First-principles data

formula & space group & system & functional & theoretical E$_g$ [eV] & experimental value \\
\hline
monoclinic ordered Cd$_{0.5}$Zn$_{0.5}$Cl$_2$ & C2/m, monoclinic & two-dimensional crystal, 1 layer thick & HSE06@PBE & 5.43 & - \\
trigonal indium sesquioxide (In$_2$O$_3$) & P3$_1$21, trigonal & - & AM05 & 0.16 & In2O3 (Ia-3): band gap = 2.62 eV (single crystal, indirect forbidden, optical absorption) \\
orthorhombic cobalt copper silicide CoCuSi$_2$ & Pmn2$_1$, orthorhombic & (100) surface, film 10.2 angstroms in thickness & rSCAN & 0.00 & - \\
SnF4 & I4/mmm & sheet, 4 layers & DFT-LDA & 3.41 & - \\
monoclinic Nb$_2$Ta$_2$AsP$_3$ & Cm, monoclinic & - & LAK & 0.00 & - \\
hexagonal sodium tin nitride NaSnN & P6$_3$mc, hexagonal & (11$\bar{2}$0) surface, film 6.6 angstroms in thickness & r2SCAN meta-GGA & 0.91 & - \\
TiAl & P-6m2 & (11-20) surface, 10.1 Å film & DFT (PBE) & 0.00 & bulk TiAl (phase not stated): band gap = 0 eV (metallic, no gap) \\
Sr2ZrTiO6 & I4/m & (100) surface, 5.6 Å film & DFT-LDA & 3.65 & - \\
cristobalite silicon dioxide & P4$_1$2$_1$2, tetragonal & (001) surface, film 5.2 angstroms in thickness & DFT (PBE) & 3.45 & bulk SiO2 (amorphous, fused silica): band gap = 9.0 eV (298 K) \\
gamma-CuBr & F-43m & (110) surface, 15.8 Å film & DFT (PBEsol) & 0.86 & bulk CuBr (γ, cubic, F-43m): band gap = 3.08 eV (direct, at low temperature) \\
trigonal ordered Ge$_{0.75}$Si$_{0.25}$ & P3m1, trigonal & (11$\bar{2}$0) surface, H-passivated thin film, t = 5.9 Å & DFT (PBEsol) & 1.93 & - \\
cubic yttrium hexaboride (YB$_6$) & Pm$\bar{3}$m, cubic & (111) surface, film 9.3 angstroms in thickness & r2SCAN meta-GGA & 0.00 & - \\
monoclinic ordered Al$_{0.25}$Ga$_{0.75}$N & Cm, monoclinic & (010) surface, film 4.8 angstroms in thickness & DFT (PBE) & 1.36 & Al0.25Ga0.75N (alloy, P63mc): band gap = 3.95 eV (film, 106 nm, 300 K, spectroscopic ellipsometry) \\
Ta-Mo compound TaMo & - & (010)-oriented film, film thickness ~14 Å, {110}-oriented with respect to the parent cubic axes & BLYP & 0.00 & - \\
trigonal scandium gallium aluminum nitride ScGaAlN$_3$ & P3m1, trigonal & (11$\bar{2}$0) surface, film 9.7 angstroms in thickness & HSE03 & 2.78 & - \\
half-Heusler NiScSb & - & - & DFT (PBEsol) & 0.26 & band gap = 0.38 eV (Arrhenius fit of resistivity) \\
hexagonal MoSTe & P6$_3$mc, hexagonal & - & HSE06@PBE & 0.74 & - \\
tetragonal cadmium zinc selenide Cd$_2$ZnSe$_3$ & I$\bar{4}$m2, tetragonal & - & PBE+D3(BJ) & 0.78 & Cd2ZnSe3 (alloy, P63mc): band gap = 1.99 eV (295 K, photoluminescence) \\
trigonal cobalt digermanide (CoGe$_2$) & P$\bar{3}$m1, trigonal & (10$\bar{1}$0) surface, film 5.3 angstroms in thickness & DFT (PBE) & 0.00 & bulk CoGe2 (phase not stated): band gap = 0 eV (metallic, no gap) \\
ZrSnS2Se2 & Pm & sheet, 1 layer & optB88-vdW & 0.00 & - \\
monoclinic SnSSe & C2/m, monoclinic & two-dimensional crystal, 1 layer thick & r2SCAN+rVV10 & 1.22 & SnSSe (alloy, P-3m1): band gap = 1.59 eV (nanostructure, diffuse reflectance) \\
cubic aluminium (Al) & Fm$\bar{3}$m, cubic & (111) surface, film 21.0 angstroms in thickness & DFT (PBE) & 0.00 & bulk Al (Fm-3m): band gap = 0 eV (a metal, no gap) \\
argutite (germanium oxide) & - & (110) surface, film 15.9 angstroms in thickness & DFT-LDA & 1.18 & bulk GeO2 (rutile, P42/mnm): optical gap = 5.35 eV (direct-allowed transition) \\
ZnSiBi2 & R3m & (11-20) surface, 9.0 Å film & DFT (PBE) & 0.00 & - \\
MgCdCl4 & P2/c & sheet, 1 layer & PBE0@PBE & 6.50 & - \\
alpha-gallium trifluoride & - & - & DFT (PBE) & 4.66 & band gap = 9.8 eV \\
AlB2-type LuB2 & P6/mmm & - & DFT (PBEsol) & 0.00 & - \\
Cd4SO3 & Pm-3m & - & DFT-LDA & 0.00 & - \\
Sc3Ta3Al2N2 & Amm2 & - & rSCAN & 0.00 & - \\
AgTlTe & Pnma & (010) surface, 7.3 Å film & DFT (PBEsol) & 0.52 & - \\
monoclinic magnesium mercury zinc oxide Mg$_2$HgZn$_3$O$_6$ & C2, monoclinic & - & HSE06@PBE & 2.19 & - \\
rhombohedral BiI3 & R-3 & - & HSE06@PBE & 3.04 & optical gap = 1.67 eV (rhombohedral R-3, single crystal) \\